Simulation summary

TiMnPtGa (F-43m, cubic); r2SCAN; average volume per atom 14.7 Å³/atom
Er$_{2}$YbS$_{4}$ (Pnma, orthorhombic); r2SCAN; average volume per atom 22.6 Å³/atom
Ba4Pd2Zn (Cm); r2SCAN; average volume per atom 37.5 Å³/atom
La$_{2}$CoNiSn$_{4}$ (Amm2, orthorhombic); r2SCAN; average volume per atom 23.7 Å³/atom
simple cubic bismuth; r2SCAN+rVV10; average volume per atom 33.8 Å³/atom [experiment: Bi (R-3m): volume 35.39 Å³/atom (diffraction)]
La2Ru2GaSn (Cm); r2SCAN; average volume per atom 22.9 Å³/atom
La$_{3}$Cu$_{4}$Al$_{2}$ (C2/m, monoclinic); r2SCAN; average volume per atom 21.3 Å³/atom
FrPt(SO$_{4}$)$_{2}$ (P-1, triclinic); r2SCAN; average volume per atom 16.5 Å³/atom